Computed values

With hybrid DFT (HSE06), we obtain for Si2CN4 [Aea2] a computed bandgap of 5.78 eV.

With GW (G0W0 from r2SCAN), we obtain for CaSO [Imm2] a computed bandgap of 3.42 eV.

With GW (G0W0 from PBEsol), we obtain for AgCN [R3m] (+1% biaxial strain in the (11-20) plane) a computed bandgap of 5.67 eV.

With DFT (PBEsol), we obtain for hexagonal NiSe [P63/mmc] a computed bandgap of 0.00 eV.

Calculations on stannite-type ZnCu2SiTe4 (-3% biaxial strain in the (110) plane) with evGW0@r2SCAN yield a computed bandgap of 0.48 eV. In experiments on unstrained ZnCu2SiTe4 (stannite, I-42m), the band gap is 1.47 eV (300 K, direct).

Calculations on Cr2RhCu [P4/mmm] with DFT (PBEsol) yield a computed bandgap of 0.00 eV.

Calculations on SnRhHfLi [F-43m] with DFT (r2SCAN) yield a computed bandgap of 1.45 eV.

With HSEsol, we obtain for zirconium diselenide (ZrSe2) [R-3m] (on the lattice of SnSe2) a computed bandgap of 0.96 eV. Measurements on unstrained ZrSe2 (P-3m1) find a band gap of 1.12 eV (single crystal, optical absorption).

Calculations on Al3B2Sb5 [I-4m2] (-4.5% biaxial strain in the (001) plane) with DFT (LDA) (remark: doubtful: the gap is so narrow that the bands may be crossed or inverted) yield a computed bandgap of 0.05 eV.

With hybrid DFT (HSE06), we obtain for WNbTaHfC4 [Cm] (-0.5% uniaxial strain along [001]) a computed bandgap of 0.00 eV.

Calculations on CdBAsO5 [P3121] with hybrid DFT (HSE06) yield a computed bandgap of 3.56 eV.

With HSE06+D3, we obtain for TiP2O6F2 [P-3] a computed bandgap of 4.69 eV.

Calculations on CaCrO3 [Pm-3m] with PBEsol+SOC (remark: not the ground state) yield a computed bandgap of 0.00 eV.

Calculations on hexagonal germanium selenide with M06-SX yield a computed bandgap of 0.31 eV. When GeSe (P63mc) is measured, the optical gap is 0.5 eV (nanostructure, doped, 295 K, synchrotron FTIR absorbance).

Calculations on BiSr2SbO2S3 [P-1] (P-1 order with 80% unlike pairs) with DFT (PBEsol) (remark: doubtful: it relaxed to a cell whose proportions differ from the given one's by over 8%) yield a computed bandgap of 1.06 eV.

With hybrid DFT (HSE06), we obtain for ordered SnPbS0.5Se0.5Te [R3m] a computed bandgap of 0.34 eV.

With hybrid DFT (HSE06), we obtain for CuCo2Al3 [I4/mmm] (+2.25% shear strain between [100] and [001]) a computed bandgap of 0.00 eV.

With HSE06@PBE, we obtain for ordered AgAl0.5Ga0.5Se2 [I-4] (-1.6% biaxial strain in the (001) plane) a computed bandgap of 1.80 eV.

With hybrid DFT (HSE06), we obtain for Zn3Hg3S4Se2 [P3m1] a computed bandgap of 0.73 eV.

Calculations on RhCo5Mo2 [Amm2] (+3% biaxial strain in the (010) plane, other dimensions held) with DFT (r2SCAN) yield a computed bandgap of 0.00 eV.

Calculations on AuCoO2 [P63/mmc] with HISS+SOC yield a computed bandgap of 1.74 eV.

Calculations on SrMn2F6 [P-31m] with hybrid DFT (HSE06) yield a computed bandgap of 4.65 eV.

With HISS, we obtain for Ni6Co2FeMn3 [Pmm2] (+2% biaxial strain in the (001) plane) a computed bandgap of 0.00 eV.

With r2SCAN+rVV10, we obtain for ZnCu3Mg2O6 [Pm] (remark: doubtful: a missing or small moment may come from starting with too little spin, or none) a computed bandgap of 0.00 eV.

With DFT (PBEsol), we obtain for Ti2LaKO6 [Amm2] a computed bandgap of 1.82 eV.

Calculations on Mn2Pd3Fe3 [Pmmm] (-1.6% biaxial strain in the (001) plane) with DFT (PBEsol) (remark: not the ground state) yield a computed bandgap of 0.00 eV.

Calculations on In8IrCu3 [Pm-3m] (at 3 GPa) with hybrid DFT (HSE06) yield a computed bandgap of 0.00 eV.

With r2SCAN+rVV10, we obtain for HgMn3Se3Te [P3m1] (no spin) a computed bandgap of 0.00 eV.

With DFT (r2SCAN), we obtain for Ag3PSe4 [Pmn21] (+3% biaxial strain in the (001) plane) a computed bandgap of 0.68 eV.

Calculations on WMo15 [Pm-3m] with hybrid DFT (HSE06) yield a computed bandgap of 0.00 eV.

Calculations on chalcopyrite CdSnAs2 [I-42d] with sX-LDA yield a computed bandgap of 0.16 eV. In the lab, it shows a band gap of 0.23 eV (chalcopyrite, infrared absorption).

With DFT (PBEsol), we obtain for Zr4Ti3Al5V4 [I4mm] (on the lattice of Zr4Ti3Mn5V4) a computed bandgap of 0.00 eV.